| Compound | Space group | Case | experiment | Theory | Remark | Result |
|---|---|---|---|---|---|---|
| cubic Nb4Si3C | Pm-3m | - | - | PET-OMAD-S (machine-learned potential) | - | bulk modulus B 178 GPa |
| triclinic Al3InP2Sb2 | P1 | neutral indium on the aluminum site (In_Al) (site 1 of 3), 32-atom simulation cell | - | r2SCAN+D3(BJ) | - | calculated largest spacing between adjacent energy levels near the Fermi level 1.090 eV; calculated energy of the lowest unoccupied state relative to the highest occupied state 1.090 eV |
| orthorhombic HfTi3Si2Ge2 | Fmmm | - | - | DFT-PBE | - | formation energy -0.46 eV per atom |
| monoclinic LuScSi2O7 | C2 | neutral native lutetium interstitial (Lu_i), 33-atom simulation cell | - | r2SCAN+rVV10 | - | total spin magnetic moment of the cell 1 Bohr magnetons; maximum site-projected spin moment 0.146 Bohr magnetons |
| Ta2PdSe6 | C2/m | - | - | PBE+D3(BJ) | - | electronic DOS in a window of about ±0.2 eV centered on the Fermi energy 0.164 states/eV per atom |
| rhombohedral Al4Zr2C5 | R-3m | neutral zirconium vacancy (V_Zr), 33-atom host supercell, chemical potentials taken from the elemental phases | - | BLYP | doubtful: it includes the strain energy of another functional's geometry | ΔEf 7.26 eV |
| cubic FeIrAl2 | Fm-3m | (110) surface, 8.3 Å slab | - | vdW-DF-cx | - | electronic DOS in a window of about ±0.2 eV centered on the Fermi energy 0.900 states/eV per atom; spin polarization around the Fermi energy -44.46 %; maximum site-projected spin moment 2.143 Bohr magnetons |
| tetragonal HfSiSe | P4/nmm | (100) surface, 5.4 Å slab | - | PET-OMat-S (machine-learned potential) | - | specific surface energy 1.63 J/m² |
| InSe | - | Si substituting for In in a sheet, 1 in 18 | - | DFT (LDA) | doubtful | WF 4.28 eV |
| trigonal ordered Mg0.5Zn0.5O | P3m1 | (11-20) surface, 9.9 Å slab | - | DFT (LDA) | - | E_vac − E_VBM 6.11 eV |
| ordered In0.5Ga0.5Se | - | zinc incorporated on the indium sublattice (Zn_In) in a sheet, 1 out of 8 | - | DFT-r2SCAN | doubtful | E_vac − E_VBM 5.46 eV |
| rock-salt NaCl | Fm-3m | neutral sodium vacancy (V_Na), 54-atom simulation cell | - | PBEsol+D3(BJ) | - | total spin magnetic moment of the cell 0.900 Bohr magnetons; maximum site-projected spin moment 0.095 Bohr magnetons |
| monoclinic MgCd2Zn3O6 | C2 | - | - | DFT-PBE | - | polycrystalline longitudinal sound velocity 5.307 km/s; transverse elastic wave velocity in the polycrystal 2.405 km/s; Debye temperature (elastic) 337.8 K |
| libethenite (HCu2PO5) | - | - | formation enthalpy = -1384 kJ/mol (powder, 298.15 K, acid-solution calorimetry in 5 N HCl) | DFT-PBE | - | formation energy -1.28 eV per atom |
| hexagonal MnNiGe | P63/mmc | (11-20) surface, 6.1 Å film | - | DFT (LDA) | - | electronic DOS in a window of about ±0.2 eV centered on the Fermi energy 0.881 states/eV per atom; spin polarization around the Fermi energy -20.75 %; maximum site-projected spin moment 3.705 Bohr magnetons |
| hexagonal Ge | P63/mmc | (0001) surface, 5.0 Å slab | - | LDA (VWN) | - | electronic DOS in a window of about ±0.2 eV centered on the Fermi energy 0.321 states/eV per atom |
| tetragonal Ba2YCu3O8 | P4/mmm | neutral copper vacancy (V_Cu) (6-fold site), 28-atom host supercell, chemical potentials taken from the elemental phases | - | DFT (LDA) | doubtful: it includes the strain energy of another functional's geometry | ΔEf 4.74 eV |
| orthorhombic TaTi3Si4 | Pmmm | neutral hydrogen in an interstitial position (H_i), 32-atom host supercell, chemical potentials taken from the elemental phases | - | DFT-PBEsol | - | ΔEf 0.61 eV |
| In5GaAs6 | Amm2 | neutral In vacancy (next to 6 As), 24-atom cell | - | DFT-PBEsol | - | electronic DOS in a window of about ±0.4 eV centered on the Fermi energy 0.351 states/eV per atom |
| orthorhombic perovskite YScO3 | - | (100) surface, 11.5 Å slab | - | DFT-PBE | - | mean nearest-neighbor separation 2.092 Å; distance between the top and bottom atomic planes of the slab 10.22 Å; minimum distance between any two atoms 1.984 Å |
| orthorhombic YSc2N3 | Immm | (010) surface, 6.9 Å slab | - | DFT-PBEsol | - | specific surface energy 1.22 J/m² |
| rock-salt CsI | - | (110) surface, 11.1 Å slab | CsI (Pm-3m): ionisation energy = 6.4 eV (photoemission threshold) | DFT-PBEsol | - | E_vac − E_VBM 5.20 eV |
| orthorhombic CdSn3O4 | Amm2 | free-standing 2D crystal, 2 monolayers | - | PBE+D3(BJ) | - | cleaving energy 0.66 J/m² |
| cubic YN | Fm-3m | (001) surface, 14.5 Å slab | - | DFT-PBE | doubtful: it includes the strain energy of another functional's geometry | specific surface energy 0.91 J/m² |
| monoclinic TiPdSi2 | P21/m | (010) surface, 7.1 Å slab | - | DFT-PBEsol | doubtful: it includes the strain energy of another functional's geometry | specific surface energy 1.60 J/m² |
| γ′-Cu3Al | - | - | - | r2SCAN+D4 | - | electronic DOS in a window of about ±0.2 eV centered on the Fermi energy 0.307 states/eV per atom |
| monoclinic ordered WS1.5Se0.5 | Cm | free-standing 2D crystal, 2 monolayers | - | DFT-HSE06 | doubtful | E_vac − E_VBM 5.14 eV |
| trigonal Nb2Mo2SSe7 | P3m1 | - | - | DFT-PBE | - | electronic DOS in a window of about ±0.4 eV centered on the Fermi energy 0.381 states/eV per atom |
| c-Si | - | (001) surface, H-terminated 16.3 Å slab | - | DFT-PBEsol | - | E_vac − E_VBM 4.84 eV |
| tetragonal TaWMo | I4mm | (110) surface, 11.2 Å slab | - | DFT-PBEsol | - | WF 4.70 eV |
| L12 Cu3Au | - | - | volume = 13.08 Å³/atom (diffraction) | DFT-PBEsol | - | average volume per atom 13.0 Å³/atom |
| orthorhombic ZrGe3O8 | Immm | bismuth incorporated on the germanium sublattice (Bi_Ge) (site 2 of 2), 1 out of 6 | - | DFT-r2SCAN | - | ΔE_sub 3.68 eV |